Calculations on intermetallic Ag₃CuPd₂Sn₂ (Amm2, orthorhombic) with DFT-r2SCAN yield a resistivity ρ at 300 K of 16.0 μΩ·cm. Calculations on MoWGeSi₃ (Cm, monoclinic) with DFT-PBEsol yield a resistivity ρ at 300 K of 14.3 μΩ·cm. Calculations on intermetallic Sr₂NiCu (Amm2, orthorhombic) with DFT-PBEsol yield a resistivity ρ at 300 K of 17.3 μΩ·cm. With DFT-r2SCAN, we obtain for the scandium aluminum carbide Sc₃AlC (Cmmm, orthorhombic) (remark: doubtful) a resistivity ρ at 300 K of 98.1 μΩ·cm. Calculations on intermetallic TiNbAl₆ (C2/m, monoclinic) with DFT-r2SCAN yield a resistivity ρ at 300 K of 17.3 μΩ·cm. As measured, unstrained Na (bcc, Im-3m) has a resistivity of 4.6 μΩ cm (293 K). Calculations on body-centered cubic sodium (-1.5% biaxial strain in the (111) plane) with DFT-r2SCAN yield a resistivity ρ at 300 K of 3.0 μΩ·cm. With DFT-r2SCAN, we obtain for intermetallic YPdAl₅ (P4/mmm, tetragonal) (on the lattice of YNiAl5) a resistivity ρ at 300 K of 9.4 μΩ·cm. Calculations on CaIr2SiGe (I4mm) with DFT-PBEsol yield a resistivity ρ at 300 K of 13.7 μΩ·cm. With DFT-PBEsol, we obtain for intermetallic Zr₂TaIr (P4₂/mmc, tetragonal) (on the lattice of Ti2TaIr) a resistivity ρ at 300 K of 28.0 μΩ·cm. With DFT-PBEsol, we obtain for intermetallic Sr₂RhZn (R3m, rhombohedral) a resistivity ρ at 300 K of 18.9 μΩ·cm. Calculations on SrMgAg2Si2 (P-3m1) with DFT-PBEsol yield a resistivity ρ at 300 K of 19.7 μΩ·cm. With DFT-PBEsol, we obtain for the zirconium hafnium nitride ZrHfN₂ (R-3m, rhombohedral) (on the lattice of YHfN2) a resistivity ρ at 300 K of 20.6 μΩ·cm. Calculations on TiNb₃CN₂ (Immm, orthorhombic) with DFT-r2SCAN yield a resistivity ρ at 300 K of 50.2 μΩ·cm. With DFT-r2SCAN, we obtain for the hafnium cobalt boride HfCo₂B₂ (I4/mmm, tetragonal) a resistivity ρ at 300 K of 7.7 μΩ·cm. With DFT-r2SCAN, we obtain for intermetallic ZrSc (Pmma, orthorhombic) (1 + 1 superlattice) a resistivity ρ at 300 K of 78.6 μΩ·cm. Calculations on Ta2AuAl (I4/mmm) with DFT-PBEsol yield a resistivity ρ at 300 K of 14.1 μΩ·cm. Calculations on the ruthenium palladium silicide RuPdSi₂ (P4/mmm, tetragonal) with DFT-PBEsol yield a resistivity ρ at 300 K of 26.2 μΩ·cm. With DFT-PBEsol, we obtain for intermetallic Mg₄AgAl (I422, tetragonal) a resistivity ρ at 300 K of 9.7 μΩ·cm. With DFT-PBEsol, we obtain for rhombohedral perovskite CuLaO₃ (-2.4% uniaxial strain along [0001]) a resistivity ρ at 300 K of 25.9 μΩ·cm. With DFT-PBEsol, we obtain for Ti2TaCu3 (Pmmm) a resistivity ρ at 300 K of 25.1 μΩ·cm. Calculations on WC-type molybdenum phosphide (+0.5% biaxial strain in the (0001) plane) with DFT-PBEsol yield a resistivity ρ at 300 K of 10.4 μΩ·cm. Calculations on intermetallic MgTiNiCu (F-43m, cubic) with DFT-PBEsol yield a resistivity ρ at 300 K of 27.8 μΩ·cm. Experimentally, ScPd2Sn (Fm-3m) has a resistivity of 86.38 μΩ cm (polycrystal, 300 K, ac van der Pauw four-probe). With DFT-r2SCAN, we obtain for Heusler ScPd2Sn (Fm-3m) a resistivity ρ at 300 K of 47.3 μΩ·cm. Calculations on intermetallic Pt₂Zn₂Ga (P-3m1, trigonal) with DFT-PBEsol yield a resistivity ρ at 300 K of 13.3 μΩ·cm. With DFT-PBEsol, we obtain for intermetallic TaW₃Mo₄ (Pmm2, orthorhombic) a resistivity ρ at 300 K of 18.8 μΩ·cm. Calculations on Cu6Zn2N (Fm-3m) with DFT-PBEsol yield a resistivity ρ at 300 K of 50.1 μΩ·cm. Calculations on intermetallic Au₅In (P-6m2, hexagonal) with DFT-r2SCAN yield a resistivity ρ at 300 K of 8.8 μΩ·cm. With DFT-r2SCAN, we obtain for intermetallic TaRuIrRh (Pmmm, orthorhombic) a resistivity ρ at 300 K of 10.5 μΩ·cm. With DFT-PBEsol, we obtain for intermetallic Sr₂CdIn₃ (Cm, monoclinic) a resistivity ρ at 300 K of 37.1 μΩ·cm. Calculations on intermetallic V₂Ta (P-3m1, trigonal) (on the lattice of V2W) with DFT-PBEsol yield a resistivity ρ at 300 K of 27.2 μΩ·cm. Calculations on intermetallic SrZn₂Ag₃ (P6/mmm, hexagonal) (on the lattice of SrMg2Ag3) with DFT-r2SCAN yield a resistivity ρ at 300 K of 14.9 μΩ·cm. With DFT-PBEsol, we obtain for W₃Ti₂CN₄ (P3m1, trigonal) a resistivity ρ at 300 K of 33.1 μΩ·cm.